At the HSE06@PBE level, HgZnSSe (space group R3m) (+1% uniaxial strain along [0001]) shows a computed band gap of 1.18 eV.

Experiment gives SnCa2O4 (Pbam) a band gap of 5.05 eV. According to DFT (PBE), SnCa2O4 (space group Pbam, #55) has a computed band gap of 2.71 eV.

Measurements on unstrained NbNaO3 (Pbcm) find a band gap of 3.4 eV (photoconductivity). According to DFT (PBE), NbNaO3 (space group Amm2, #38) (-3% uniaxial strain along [010], other dimensions held) has a computed band gap of 1.88 eV.

According to DFT (PBEsol), AlGa6N3As4 (space group R3m, #160) (+1% biaxial strain in the (0001) plane) has a computed band gap of 0.00 eV.

At the DFT (PBE) level, HgGeAsBi (space group R3m, #160) (on the lattice of HgGeSbBi) shows a computed band gap of 0.00 eV.

In the lab, unstrained SnZnO3 (R-3) shows a band gap of 3.7 eV (powder, optical absorption). At the DFT (PBE) level, SnZnO3 (space group R32, #155) (+2.4% biaxial strain in the (0001) plane) shows a computed band gap of 0.83 eV.

At the r2SCAN meta-GGA level, Al4P3As (space group Amm2, #38) (-3.6% biaxial strain in the (001) plane) shows a computed band gap of 1.25 eV.

When unstrained HfO2 (phase not stated) is measured, the band gap is 5.8 eV (approximate value). At the TPSS level, rutile HfO2 (+1.2% biaxial strain in the (001) plane) shows a computed band gap of 3.94 eV.